* Tl4HSCl3 (space group R3m): r²SCAN+rVV10 volume 26.1 Å³/atom
* CaY2C6 (space group C2/m): DFT-r2SCAN density 3.73 g/cm³, cohesive energy 6.51 eV/atom, states at Fermi level 0.188 per eV per atom
* PdO2 (palladium(IV) oxide) (space group Pnnm): DFT-r2SCAN magnetic moment 0.00 μB/atom
* 1T-palladium ditelluride: DFT-PBEsol phonon-limited resistivity at 300 K along the best direction 16.49 μΩ cm, ratio of the highest to the lowest resistivity by direction 1.22, phonon-limited resistivity at 77 K by Ziman's formula 3.51 μΩ cm, rise of the phonon-limited resistivity with temperature at 300 K 0.35 % per K, Drude lifetime of the electrons at 300 K 8.4 fs, plasma energy in PBEsol 5.76 eV [measured: plasma energy = 4.5 eV (roughly, in the basal plane, at a low temperature, from the optical conductivity's spectral weight, on a single crystal)]
* Bi3Te2Cl10 (space group P-1): r²SCAN+rVV10 density 4.74 g/cm³, energy above competing phases 5 meV/atom, cohesive energy 2.76 eV/atom
* CaRh3B2 (space group P6/mmm): anisotropic Eliashberg theory in r²SCAN superconducting temperature by anisotropic Eliashberg theory in r2SCAN 0.0 K
* Ba2Sr2Ti3GeO12 (space group Pn-3m): DFT-PBEsol shear modulus 118 GPa, Young's modulus 291 GPa
* Sr3OI3Br (space group P-1): r²SCAN+rVV10 formation energy -2.32 eV/atom
* CaTe2 (space group P4/nmm): r²SCAN+rVV10 magnetic moment 0.00 μB/atom
* TlAsTe2 (space group R-3m): derived from perturbation theory for the dielectric response (r²SCAN) largest principal refractive index 5.85, mean Born charge of Tl 3.28 e
* Th2Sb2AsSe (space group P4mm): DFT-PBEsol resistivity at 300 K of a square wire 8 nm wide 25.5 μΩ cm
* KN3 (potassium azide) (space group P2/m): DFT-r2SCAN calculated band gap 4.12 eV
* CdSn2F6 (space group P1): DFT-r2SCAN density 5.46 g/cm³, energy above competing phases 9 meV/atom, cohesive energy 3.86 eV/atom
* B1 columbium carbide: r²SCAN, fully quasi-harmonic mean linear thermal expansion at 300 K in the full quasi-harmonic approximation by r2SCAN 6.7 10⁻⁶/K [measured: linear thermal expansion coefficient = 6.84 10⁻⁶/K (face-centred cubic)]
* ZnGe2P2Se2 (space group Pm): optB86b-vdW magnetic moment 0.00 μB/atom
* RbB2F7 (space group C2/c): r²SCAN+rVV10 static dielectric constant 4.0
* In2TiO5 (indium titanate) (space group Pnma): DFT-r2SCAN electronic permittivity 4.98, lowest optical vibration at Γ 71 cm⁻¹, highest vibration at Γ, with the longitudinal shift 846 cm⁻¹, mean frequency of the polar vibrations 201 cm⁻¹
* La2RuCuI (space group R3m): DFT-r2SCAN spin polarisation of the current, negative for the minority spin 0.0 %, lowest plasma frequency of any direction 1.72 eV, highest plasma frequency of any direction 2.10 eV, resistivity times mean free path 32.4 10⁻¹⁶ Ω m², resistivity times mean free path, along the best axis 29.3 10⁻¹⁶ Ω m², resistivity times mean free path, along the worst axis 41.1 10⁻¹⁶ Ω m²
* NaCaIBr2 (space group Cmcm): r²SCAN+rVV10 density 3.71 g/cm³, cohesive energy 3.49 eV/atom
* MgIn2Te (space group P4/mmm): r²SCAN+rVV10 magnetic moment 0.00 μB/atom
* Pd4CuAl3 (space group Im-3m): DFT-PBEsol formation energy -0.75 eV/atom
* CuRhO2 (space group P63/mmc), temperature: 300: Boltzmann equation in r²SCAN mean lattice thermal conductivity in r2SCAN at 300 K 84.9 W/(m K), lattice thermal conductivity in its worst direction at 300 K by the Boltzmann equation in r2SCAN 83.99 W/(m K), ratio of the best direction's lattice thermal conductivity to the worst's at 300 K by the Boltzmann equation in r2SCAN 1.03, mean width of the phonons, as a share of their frequency, at 300 K by the Boltzmann equation in r2SCAN 0.3 %, share of the lattice thermal conductivity that is tunnelling between modes at 300 K by the Boltzmann equation in r2SCAN 0.0 %
* AcBiBr6 (space group P-6): r²SCAN+rVV10 volume 31.5 Å³/atom
* Pd2HgH2 (space group I4/mmm): HSE06, intrinsic part, bands filled at 300 K spin Hall conductivity in HSE06 269 ħ/e S/cm, spin Hall conductivity in HSE06 with the spin along its own flow 104 ħ/e S/cm